Computed values

r2SCAN meta-GGA run on monoclinic Na2 Pb3 Tl4 (space group C2/m) finished: volume per atom = 29.0 Å^3/atom
r2SCAN+rVV10 run on cubic Ag3 K1 S2 (space group Fd-3m) finished: volume per atom = 22.5 Å^3/atom
r2SCAN+rVV10 run on Ag2CdSnSeS3 (space group Pc) finished: volume per atom = 25.0 Å^3/atom
r2SCAN+rVV10 run on cubic Mo2 Ta1 (space group Fd-3m) finished: volume per atom = 16.8 Å^3/atom
r2SCAN+rVV10 run on MgHg2CdSe4 (space group I-42m) finished: volume per atom = 28.1 Å^3/atom
r2SCAN+rVV10 run on cubic In5 Na1 S8 (space group F-43m) finished: volume per atom = 23.2 Å^3/atom
r2SCAN+U run on CaCo2Mn2O8 (space group Imm2) finished: volume per atom = 11.1 Å^3/atom
HSE06 hybrid DFT run on RbScSnO4 (space group Pm) finished: volume per atom = 16.7 Å^3/atom
r2SCAN+U+rVV10 run on rhombohedral B2 Cr1 In1 O6 (space group R-3) finished: volume per atom = 9.5 Å^3/atom
r2SCAN meta-GGA run on monoclinic Co1 Nb1 O4 (space group C2/m) finished: volume per atom = 11.7 Å^3/atom [experiment: volume = 11.76 Å³/atom (diffraction)]
optB86b-vdW run on tetragonal Ba1 Bi1 F1 Se2 (space group P4/nmm) finished: volume per atom = 27.0 Å^3/atom
r2SCAN meta-GGA run on monoclinic Cd1 Li8 Tl3 (space group Cm) finished: volume per atom = 18.8 Å^3/atom
r2SCAN+rVV10 run on hexagonal Pd2 Sb1 Te1 (space group P-6m2) finished: volume per atom = 21.0 Å^3/atom
r2SCAN meta-GGA run on monoclinic Co4 Fe1 Ni8 (space group C2/m) finished: volume per atom = 10.7 Å^3/atom
r2SCAN meta-GGA run on rhombohedral lanthanum gallate (space group R-3c) finished: volume per atom = 11.8 Å^3/atom [experiment: volume = 11.91 Å³/atom (diffraction)]
r2SCAN meta-GGA run on monoclinic silver titanate (Ag2TiO3) (space group C2/c) finished: volume per atom = 13.3 Å^3/atom [experiment: volume = 13.18 Å³/atom (diffraction)]
r2SCAN meta-GGA run on tetragonal Cu1 In3 Sb2 Se2 (space group P-4m2) finished: volume per atom = 29.7 Å^3/atom
r2SCAN meta-GGA run on body-centered tetragonal niobium dioxide (space group I4_1/a) finished: volume per atom = 11.8 Å^3/atom [experiment: volume = 11.72 Å³/atom (diffraction)]
r2SCAN meta-GGA run on K2C2O4 (space group Pbam) finished: volume per atom = 14.2 Å^3/atom [experiment: volume = 14.35 Å³/atom (diffraction)]
rev-vdW-DF2 run on orthorhombic S6 Ta3 Te2 W1 (space group Imm2) finished: volume per atom = 21.0 Å^3/atom
r2SCAN meta-GGA run on Hf4N3 (space group C2/m) finished: volume per atom = 13.2 Å^3/atom
r2SCAN meta-GGA run on cubic Ir1 Rh1 Tb2 (space group Fm-3m) finished: volume per atom = 19.9 Å^3/atom
r2SCAN+rVV10 run on Cd5OS4 (space group I-4) finished: volume per atom = 22.9 Å^3/atom
r2SCAN+rVV10 run on tetragonal Ag2 Hg1 Si1 Te4 (space group I-42m) finished: volume per atom = 31.0 Å^3/atom
r2SCAN meta-GGA run on ZnWN2 (space group P63/mmc) finished: volume per atom = 9.8 Å^3/atom
HSE06 hybrid DFT run on monoclinic Bi1 Cu3 Se4 (space group Cm) finished: volume per atom = 22.1 Å^3/atom
r2SCAN meta-GGA run on Nd2MgO4 (space group Pnma) finished: volume per atom = 14.3 Å^3/atom
HSE06 hybrid DFT run on monoclinic Cd1 Cu2 Se2 Sn1 Te2 (space group C2) finished: volume per atom = 27.6 Å^3/atom
r2SCANh run on rhombohedral N2 Sc1 Y1 (space group R-3m) finished: volume per atom = 12.9 Å^3/atom
r2SCAN meta-GGA run on orthorhombic C1 Hf3 Pt1 (space group Cmcm) finished: volume per atom = 17.0 Å^3/atom
HSE06 hybrid DFT run on cubic magnesium silicide (Mg2Si) (space group Fm-3m) finished: volume per atom = 21.2 Å^3/atom [experiment: volume = 21.22 Å³/atom (diffraction)]
r2SCAN meta-GGA run on tetragonal Bi1 Ni2 Sr5 (space group I4/mcm) finished: volume per atom = 33.2 Å^3/atom